2H-AuAlO2 [P63/mmc]; SG4 (remark: without LO-TO splitting); top optical phonon: 773 cm⁻¹
Pt2Si [I4/mmm], -2.4% biaxial strain in the (100) plane; PET-OMAD-S (machine-learned potential) (remark: without LO-TO splitting); top optical phonon: 378 cm⁻¹
ordered Ge₀.₈₇₅Si₀.₁₂₅ [Cm]; SevenNet-0 (machine-learned potential) (remark: without LO-TO splitting); top optical phonon: 302 cm⁻¹
ZrAgCu₄ [F4̄3m]; GGA-PBEsol (remark: without LO-TO splitting); top optical phonon: 333 cm⁻¹
Al₃GaS₄Se₂ [Cm], lattice parameters set to Al₃InS₄Se₂ values; GGA-PBEsol (remark: without LO-TO splitting); top optical phonon: 476 cm⁻¹
TaRh [P4/mmm]; GGA-PBEsol (remark: without LO-TO splitting); top optical phonon: 200 cm⁻¹
barium hafnium sulfide (BaHfS₃) [C2/m]; PET-OMAD-S (machine-learned potential) (remark: without LO-TO splitting); top optical phonon: 359 cm⁻¹
BeZn₂S₃ [P3m1], at a pressure of 1 GPa; HISS (remark: without LO-TO splitting); top optical phonon: 616 cm⁻¹
InSCl [P2₁/m]; PET-OMat-S+D3(BJ) (machine-learned potential) (remark: doubtful: it relaxed to a cell whose proportions differ from the given one's by over 8%; without LO-TO splitting); top optical phonon: 353 cm⁻¹
Sr₂Ca₂Mg₂AsP₃ [Cm], +1.5% [001]/[010] shear strain; r²SCAN (remark: without LO-TO splitting); top optical phonon: 344 cm⁻¹
CaZrPd₂ [P4/mmm]; HSE (remark: without LO-TO splitting); top optical phonon: 199 cm⁻¹
zinc orthovanadate (Zn₃V₂O₈) [P1̄]; Hartree-Fock (remark: without LO-TO splitting); top optical phonon: 1033 cm⁻¹
SnHgSeTe [P6̄m2]; optB88-vdW (remark: without LO-TO splitting); top optical phonon: 136 cm⁻¹
HgSe [Pnma], -2.25% biaxial strain in the (100) plane; rVV10 (remark: without LO-TO splitting); top optical phonon: 186 cm⁻¹ [expt.: unstrained HgSe (F-43m): highest zone-centre phonon = 132 cm⁻¹ (far-infrared reflectivity)]
XA-type Fe₂CoSi, +1.5% biaxial strain parallel to (001); r²SCAN (remark: without LO-TO splitting); top optical phonon: 339 cm⁻¹
SrGa₄O₇ [C2/c]; GGA-PBEsol (remark: without LO-TO splitting); top optical phonon: 800 cm⁻¹
Si₅C [P3m1], ε_biax = +1.6% in the (0001) plane, all other strains zero; MACE-MPA-0 (machine-learned potential) (remark: without LO-TO splitting); top optical phonon: 623 cm⁻¹
CsAgTe [P6̄m2]; LDA (remark: without LO-TO splitting); top optical phonon: 150 cm⁻¹
YPd2Sn [Fm-3m]; SOGGA (remark: without LO-TO splitting); top optical phonon: 179 cm⁻¹
ScNbRh4 [F-43m]; HSE (remark: without LO-TO splitting); top optical phonon: 327 cm⁻¹
Pb₃Sn₃S₄Se₂ [P3m1]; GGA-PBEsol (remark: without LO-TO splitting); top optical phonon: 231 cm⁻¹
NbNi2Cu [P4/mmm]; HISS (remark: without LO-TO splitting); top optical phonon: 233 cm⁻¹
cristobalite-type aluminum phosphate [I4̄], +1.5% axial strain in the [100] direction; GGA-PBEsol (remark: without LO-TO splitting); top optical phonon: 1100 cm⁻¹
InGaMgO₄ [R3m]; r²SCAN (remark: without LO-TO splitting); top optical phonon: 672 cm⁻¹
MgInAlSe₄ [I4̄]; r²SCAN (remark: without LO-TO splitting); top optical phonon: 366 cm⁻¹
V2MoCr [Fm-3m]; LDA (remark: without LO-TO splitting); top optical phonon: 314 cm⁻¹
ZnInGaSe₂STe [P1]; HSE (remark: without LO-TO splitting); top optical phonon: 326 cm⁻¹
Ag₂HgSnS₄ [I4̄2m]; MACE-MPA-0 (machine-learned potential) (remark: without LO-TO splitting); top optical phonon: 298 cm⁻¹
YCu₄Al₂ [I4/mmm]; GGA-PBEsol (remark: without LO-TO splitting); top optical phonon: 479 cm⁻¹
HgCd₂S₃ [I4̄m2]; PET-OMAD-S (machine-learned potential) (remark: without LO-TO splitting); top optical phonon: 279 cm⁻¹
Ru4Al3Ge [P4/mmm]; PET-OMat-S (machine-learned potential) (remark: without LO-TO splitting); top optical phonon: 320 cm⁻¹
chalcopyrite zinc tin phosphide [I4̄2d], -0.8% axial strain in the [001] direction; r²SCAN (remark: without LO-TO splitting); top optical phonon: 357 cm⁻¹